When a neutral vacant Ge site (Va_Ge) (site 2 of 2) in Ge2BiGaTe5 [R3m] (36-atom simulation cell, with respect to the elemental phases) is calculated with PET-OMat-S (machine-learned potential) (remark: doubtful: it includes the strain energy of another functional's geometry), the defect formation energy is 0.72 eV. We ran HSE06 on Hf substituting for U in U3O8 [P-62m] (16.7% Hf) (remark: doubtful) and found that its computed max. energy gap near EF is 2.793 eV. Experimentally, U3O8 (Amm2) has a band gap of 1.89 eV (film, UV-vis spectroscopy). When a substitutional N impurity at the O site (N_O) in BaH4O2Br2 [C2/c] (substitution level 1/16) is calculated with PBEsol, the substitution energy is 4.51 eV. When Ni6GeTe2(100) [I4mm] (5.5 Å thick) is calculated with PBEsol, the surface energy γ is 1.35 J/m2. When Rh substituting for Ge in Cu2ZnGeTe4 [I-4] (1 in 4) is calculated with PBEsol, the computed highest occupied to lowest unoccupied eigenvalue gap is 0.000 eV. We ran r2SCAN on K2SrSnBr6 [R3] and found that its enthalpy of formation is -1.86 eV/atom. We ran PBEsol on a neutral vacant N site (Va_N) (7-fold site) in Zr2TiNbN4 [P-6m2] (72-atom simulation cell, with respect to the elemental phases) and found that its defect formation energy is 2.91 eV. When the (001) surface of MnGaGe [I4/mmm] (5.7 Å film) is calculated with rVV10+SOC (remark: doubtful: it includes the strain energy of another functional's geometry), the surface energy γ is 1.07 J/m2. When a substitutional Se impurity at the S site (Se_S) (next to 1 S) in BaPd2S4 [P2_1/m] (substitution level 1/32) is calculated with HSE06, the unit-cell edge length a is 6.720 Å, the b-axis length is 6.834 Å, the c is 7.279 Å, the average distance from the dopant site to its nearest neighbor is 2.234 Å and the volumetric strain based on volume per atom is 0.275 %. We ran r²SCANh on Ba3SrTa2O9 [P6_3/m] and found that its computed max. energy gap near EF is 5.511 eV and its computed highest occupied to lowest unoccupied eigenvalue gap is 5.511 eV. We ran r²SCAN+D3(BJ) on a free-standing 2D crystal of Au2SbF8 [C2/m] (2-layer) and found that its work function is 8.09 eV. We ran optB88-vdW on N substituting for B (next to 4 Ru) in Ca2Ru3CoB4 [P-4m2] (1 in 16) and found that its mean density of states in a window of roughly ±0.4 eV centred on EF is 0.466 states/eV per atom. When LaNiO3(010) [C2/c] (10.9 Å thick) is calculated with PBEsol, the mean density of states in a window of roughly ±0.2 eV centred on EF is 0.360 states/eV per atom, the spin polarization near the Fermi level is -18.66 % and the maximum local spin moment is 0.381 μ_B. When Y5Pt4 [C2/m] is calculated with r2SCAN, the unit-cell edge length a is 10.46 Å, the b-axis length is 3.771 Å, the c is 11.39 Å, the mass density is 9.377 g cm⁻³, the nearest-neighbor distance averaged over all atoms is 2.881 Å and the ∠(a, c) of the conventional cell is 105.1 °. We ran AM05 on a substitutional Ti impurity at the In site (Ti_In) (site 3 of 7) in In7AlP2Sb6 [Pm] (substitution level 1/14) (remark: doubtful: it includes the strain energy of another functional's geometry) and found that its substitution energy is 0.82 eV. When V7Pd [I4/mmm] is calculated with r²SCAN+rVV10, the mean density of states in a window of roughly ±0.4 eV centred on EF is 0.984 states/eV per atom. We ran EV93 on PbS(010) [P2_1/m] (8.0 Å thick) and found that its IP is 4.35 eV. Experiment gives PbS (Fm-3m) an ionisation energy of 5 eV (photoemission threshold). When MgFe3C [Pm-3m] is calculated with PBEsol, the mean density of states in a window of roughly ±0.4 eV centred on EF is 0.861 states/eV per atom, the spin polarization near the Fermi level is -51.33 %, the G_VRH is 114.5 GPa, the E_VRH is 291.5 GPa, the elastic constant C11 is 419.9 GPa and the elastic constant C12 is 110.3 GPa. When HfNb2B4(100) [Immm] (7.9 Å thick) is calculated with PBEsol, the work function is 4.08 eV. We ran HSE06 on a sheet of MoTlOI4 [C2] (1 layer) (remark: not the ground state) and found that its maximum local spin moment is 0.508 μ_B. We ran SevenNet-l3i5 (machine-learned potential) on Heusler DyAu2In and found that its enthalpy of formation is -0.72 eV/atom. We ran HSE06 on perovskite EuCrO3(100) (8.1 Å thick) (remark: not the ground state) and found that its IP is 5.65 eV. We ran r2SCAN on Hf2Ti2N3(001) [C2/m] (10.1 Å thick) and found that its surface energy γ is 2.16 J/m2. We ran r2SCAN on YRh2As2(100) [P4/nmm] (8.3 Å thick) and found that its work function is 4.18 eV. We ran r2SCAN on CaPd2GeSi [I4mm] and found that its mean density of states in a window of roughly ±0.4 eV centred on EF is 0.491 states/eV per atom. We ran LDA on a sheet of Ga4S3Te3 [Cm] (1 layer) and found that its cleavage energy is 0.19 J/m2. We ran r²SCAN+D3(BJ)-ATM on the (110) surface of RbAlO2 [I-42d] (11.9 Å film) and found that its electron affinity is 1.31 eV. We ran r²SCAN+SOC on a substitutional Te impurity at the S site (Te_S) in Y5Se5S2 [C2/m] (substitution level 1/6) (remark: doubtful: it includes the strain energy of another functional's geometry) and found that its substitution energy is 1.70 eV. When Ag3Al [P-6m2] is calculated with PBEsol (remark: doubtful), the ⟨vF⟩ is 11.35 10⁵ m/s. We ran PBEsol on Zr2Ge [P-62m] and found that its enthalpy of formation is -0.77 eV/atom. When NbTa8 [I4/mmm] is calculated with r2SCAN, the cell volume per atom is 18.1 A^3/atom. When Fe5Al8 [I-43m] is calculated with SevenNet-l3i5 (machine-learned potential), the enthalpy of formation is -0.34 eV/atom.